Calculations on Ga-site Ge (site 2 of 3) in GaAlN<sub>2</sub> (space group P3m1) (Ge doping level: 16.7%) with PBEsol (remark: doubtful) yield a calculated widest DOS gap near the Fermi level E<sub>F</sub> of 1.297 eV.
With r2SCAN, we obtain for a neutral N interstitial in MnCoNi6 (space group P4/mmm) (32-atom cell, from the pure elements) (remark: doubtful: it includes the strain energy of another functional's geometry) a defect formation enthalpy ΔH<sub>f</sub> of 1.17 eV.
With LDA, we obtain for a HfNbC<sub>2</sub>(11-20) slab (space group P-6m2) (slab thickness = 9.6 Å) a workfunction of 3.42 eV.
Measurements on NiSi2 (Fm-3m) find a work function of 5.03 eV. With PBEsol, we obtain for the (111) surface of NiSi2 (space group Fm-3m) (9.3 Å film) a workfunction of 4.54 eV.
Calculations on a Ni<sub>2</sub>GeSi(001) slab (space group P2<sub>1</sub>/m) (slab thickness = 5.7 Å) with PBEsol yield a surface energy per unit area of 1.62 J m-2.
With PBEsol, we obtain for a TaNbW<sub>2</sub>O<sub>8</sub>(010) slab (space group Cmm2) (slab thickness = 7.0 Å) an average nearest-neighbor distance of 1.942 Å, an extent of the slab's atomic coordinates along the surface normal of 6.918 Å and a minimum atomic pair distance r<sub>min</sub> of 1.852 Å.
In the lab, MnWO4 (P2/c) shows a volume of 11.58 Å³/atom (diffraction). Calculations on hübnerite (manganese tungsten oxide) with PET-OMat-S (machine-learned potential) yield a volume per atom of 12.2 A^3/atom.
Calculations on a sheet of WSeTe (under +1.2% of biaxial strain in its plane) with PBEsol yield a unit-cell parameter a of 3.423 Å and a thickness between the outermost atoms of 3.460 Å.
Calculations on a TaWN<sub>2</sub>(100) slab (space group Imm2) (slab thickness = 4.4 Å) with PBE yield an average nearest-neighbor distance of 2.108 Å, an extent of the slab's atomic coordinates along the surface normal of 2.781 Å and a minimum atomic pair distance r<sub>min</sub> of 2.079 Å.
Calculations on SnSeS (space group Imma) with PBEsol yield a volume per atom of 24.8 A^3/atom.
Calculations on PdZn (space group R-3m) with LDA yield a unit-cell parameter a of 2.826 Å, a c-axis length of 11.85 Å, a D<sub>calc</sub> of 10.44 g/cm3, an average nearest-neighbor distance of 2.562 Å and a minimum atomic pair distance r<sub>min</sub> of 2.562 Å.
With PBE, we obtain for a Ru<sub>3</sub>Rh(001) slab (space group Cmcm) (slab thickness = 4.3 Å) a surface energy per unit area of 2.42 J m-2.
In experiments on the (110) surface of Fe (Im-3m), the work function is 5.05 eV (bcc, single crystal, (110) face). Calculations on a bcc elemental iron(110) slab (space group Im-3m) (slab thickness = 9.9 Å) with PBEsol yield a workfunction of 4.99 eV.
When TiN (cubic, Fm-3m) is measured, the density is 5.39 g/cm³ (298 K, from lattice constants). Calculations on titanium(III) nitride (space group I4/mmm) with PBE yield a unit-cell parameter a of 3.006 Å, a c-axis length of 4.247 Å, a D<sub>calc</sub> of 5.357 g/cm3, an average nearest-neighbor distance of 2.123 Å and an average distance from Ti to its 6 nearest neighbors of 2.125 Å.
Calculations on a WMo<sub>2</sub>(001) slab (space group Fmmm) (slab thickness = 19.9 Å) with PBEsol yield an average nearest-neighbor distance of 2.681 Å, an extent of the slab's atomic coordinates along the surface normal of 17.57 Å and a minimum atomic pair distance r<sub>min</sub> of 2.643 Å.
When SiO2 (P42/mnm) is measured, the optical gap is 8.75 eV (single crystal, 290 K, optical absorption threshold). Calculations on alpha-quartz SiO2 (space group P3121) with SCAN yield a calculated direct band gap of 6.558 eV.
With PBE, we obtain for Al-site Pb (next to 9 Al, 2 Mo and 3 Ru) in MoRuAl<sub>4</sub> (space group Cmmm) (site fraction 1/24) a substitutional energy of 1.95 eV.
Calculations on MnHgTe<sub>2</sub> (space group R3m) with PBEsol (remark: not the ground state) yield a unit-cell parameter a of 4.521 Å, a c-axis length of 21.75 Å, a D<sub>calc</sub> of 6.607 g/cm3, an average nearest-neighbor distance of 2.713 Å and a minimum atomic pair distance r<sub>min</sub> of 2.665 Å.
With PBEsol, we obtain for S-site P (next to 2 Hg and 2 Mn) in MnHg<sub>2</sub>S<sub>3</sub> (space group I-4m2) (site fraction 1/12) a substitutional energy of 1.25 eV.
Calculations on Ag<sub>8</sub>S<sub>3</sub>O (space group F-43m) with PBE yield a volume per atom of 24.7 A^3/atom.
Calculations on a chromium(III) nitride(11-20) slab (space group P-6m2) (slab thickness = 8.0 Å) with r2SCAN+rVV10 (remark: doubtful) yield a workfunction of 4.27 eV.
Calculations on Hf4NbC5 (space group I4/mmm) with PBEsol yield a volume per atom of 11.9 A^3/atom.
With PBEsol, we obtain for Zr-site Hf in ZrNi<sub>4</sub>Zn (space group F-43m) (site fraction 1/4) a substitutional energy of -0.02 eV.
With PBEsol, we obtain for Sn<sub>2</sub>GeSi<sub>9</sub> (space group Cm) a bulk elastic modulus of 79 GPa.
Calculations on a neutral B vacancy (next to 5 B and 1 P) in boron subphosphide (space group R-3m) (28-atom supercell) with PBE (remark: doubtful) yield a total magnetization of the cell of 0.364 Bohr magnetons and a highest spin magnetic moment among all atomic sites of 0.044 Bohr magnetons.
Calculations on WCoIr (space group Imma) with PET-OMat-S (machine-learned potential) yield a Θ<sub>D</sub> (elastic) of 383.9 K.
With PBE, we obtain for Ga<sub>3</sub>BAs<sub>4</sub> (space group P-43m) (remark: doubtful) a ⟨ε<sub>∞</sub>⟩ of 16.12 and a directionally averaged long-wavelength refractive index of 4.015.
Calculations on Ga<sub>6</sub>As<sub>2</sub>SbP<sub>3</sub> (space group Cm) with PBEsol yield an average distance from Sb to its 4 nearest neighbors of 2.574 Å and an average distance from P to its 4 nearest neighbors of 2.379 Å.
Calculations on Fe<sub>3</sub>Co<sub>2</sub>Pd (space group Cmmm) with PBE yield a unit-cell parameter a of 4.023 Å, a lattice constant b of 11.95 Å, a c-axis length of 3.105 Å, a D<sub>calc</sub> of 8.713 g/cm3, an average nearest-neighbor distance of 2.481 Å and a minimum atomic pair distance r<sub>min</sub> of 2.460 Å.
Calculations on MgCdZn<sub>2</sub>O<sub>4</sub> (space group Amm2) with r2SCAN yield a unit-cell parameter a of 3.323 Å, a lattice constant b of 7.853 Å, a c-axis length of 8.270 Å, a D<sub>calc</sub> of 5.101 g/cm3, an average nearest-neighbor distance of 1.989 Å and a minimum atomic pair distance r<sub>min</sub> of 1.966 Å.
Calculations on a neutral As vacancy (site 6 of 7) in Ga<sub>4</sub>Al<sub>3</sub>As<sub>7</sub> (space group R3m) (56-atom supercell) with r2SCAN yield a mean radial shift ⟨Δr⟩ of the defect's first neighbours (negative if inward) of -0.206 Å and a largest displacement of a host atom of 0.455 Å.
With PBEsol, we obtain for a zinc germanium dinitride(11-20) slab (space group R3m) (slab thickness = 8.0 Å) an average nearest-neighbor distance of 1.846 Å, an extent of the slab's atomic coordinates along the surface normal of 6.920 Å and a minimum atomic pair distance r<sub>min</sub> of 1.744 Å.